Formula & Space group & System & measured & Method & Remark & Result \\
\hline
Zr$_{6}$VGa$_{2}$ & - & thin film exposing the (10$\bar{1}$0) face, about 13 Å thick (on the ordered crystal's own axes) & - & DFT (r2SCAN) & - & work function 3.60 eV \\
tetragonal Sr$_{5}$O$_{4}$ & I4/m, No. 87 & Ca at the Sr position (5-fold site), 1 in 20 & - & HISS & - & computed widest gap near the Fermi level 3.160 eV; computed gap between filled and empty levels 0.715 eV \\
cubic TaIrCu$_{4}$ & F$\bar{4}$3m, No. 216 & Ag at the Cu position, 1 in 16 & - & DFT (r2SCAN) & - & substitution energy 1.41 eV \\
monoclinic WSi$_{2}$O$_{6}$ & C2/c, No. 15 & Mo at the W position, 1 in 4 & - & DFT (r2SCAN) & - & lattice constant a 9.866 Å; lattice constant b 8.530 Å; lattice constant c 5.111 Å; mean distance from the doped site to its 6 nearest neighbours 2.062 Å; change in volume per atom 0.016 % \\
BaPd8P2 & C2/m & (001) surface, 22.5 Å film & - & DFT (r2SCAN) & - & density of states within about 0.2 eV of the Fermi level 0.358 states/eV per atom \\
cubic Nb & Fd$\bar{3}$m, No. 227 & - & Nb (phase not stated): band gap 0 eV (a metal, no gap) & OFR2 & - & computed band gap 0.00 eV \\
orthorhombic MgRhIn$_{2}$ (001) & Cmcm, No. 63 & 4.2 Å film & - & DFT (PBEsol) & - & surface energy 1.16 J/m2 \\
orthorhombic CaLa$_{3}$Te$_{4}$ & Cmmm, No. 65 & - & - & DFT (PBEsol) & - & density of states within about 0.4 eV of the Fermi level 0.605 states/eV per atom \\
rhombohedral Ta$_{2}$Mo$_{3}$ (0001) & R$\bar{3}$m, No. 166 & 9.3 Å film & - & r2SCAN+SOC & - & work function 3.76 eV \\
monoclinic La$_{2}$CuSi$_{2}$ & C2/m, No. 12 & - & - & hybrid DFT (HSE06) & - & computed band gap 0.00 eV \\
tetragonal Ba$_{2}$CaAu & P4/mmm, No. 123 & neutral interstitial Ca, 32-atom cell, from the pure elements & - & DFT (PBEsol) & - & formation energy 1.51 eV \\
orthorhombic In$_{2}$SeS & Pmn2$_{1}$, No. 31 & freestanding sheet, 1 layer & - & TASK & - & ionization energy 6.43 eV \\
orthorhombic Cu$_{2}$LaSbO$_{2}$SSe & Imm2, No. 44 & - & - & DFT (PBEsol) & - & volume 16.2 Å³/atom \\
TiNb4C4 & I4/m & (001) surface, 4.4 Å film & - & HSE12s & - & computed band gap 0.00 eV \\
ScRhGe & Pnma & - & a = 6.497, b = 4.112, c = 7.385 Å (powder XRD, on the paper's own axes) & DFT (r2SCAN) & - & lattice constant a 6.545 Å; lattice constant b 4.128 Å; lattice constant c 7.389 Å; density 7.335 g/cm³; mean distance to the nearest neighbour 2.601 Å; shortest distance between two atoms 2.476 Å \\
Cs2CdGeTe4 & I-42m & (100) surface, 13.5 Å film & - & HISS+SOC & - & computed smallest direct gap 1.858 eV \\
monoclinic Sn$_{6}$Ge$_{9}$Si & Cm, No. 8 & neutral vacant Ge site (site 9 of 9), 32-atom cell & - & TPSS & - & density of states within about 0.4 eV of the Fermi level 0.232 states/eV per atom \\
tetragonal ZrCo$_{4}$Ge$_{6}$ & I$\bar{4}$2m, No. 121 & - & - & DFT-LDA & - & density of states within about 0.4 eV of the Fermi level 0.558 states/eV per atom \\
monoclinic Ge$_{2}$Bi$_{3}$SbTe$_{8}$ & Pm, No. 6 & - & - & MACE-MPA-0 (machine-learned potential) & doubtful: it includes the strain energy of another functional's geometry & energy of mixing from GeBi2Te4 and GeSb2Te4 in the R-3m structure 1.384 meV/atom \\
monoclinic Zn$_{7}$S$_{5}$Te$_{2}$ & Cm, No. 8 & neutral interstitial S, 28-atom cell, from the pure elements & - & r2SCAN+D4 & - & formation energy 1.79 eV \\
BiGaO3 & R-3 & (11-20) surface, 5.2 Å film & - & HISS & - & computed band gap 5.03 eV \\
monoclinic Ge$_{7}$Si$_{4}$C$_{3}$ & Cm, No. 8 & Sn at the C position (site 1 of 3), 1 in 9 & - & SOGGA & - & density of states within about 0.4 eV of the Fermi level 0.090 states/eV per atom \\
tetragonal Sc$_{2}$MoSi$_{2}$ (100) & P4/mbm, No. 127 & 6.7 Å film & - & MS1 & - & work function 3.64 eV \\
trigonal CdCo$_{2}$F$_{6}$ (11$\bar{2}$0) & P$\bar{3}$1m, No. 162 & 10.3 Å film & - & BLYP & - & ionization energy 5.51 eV \\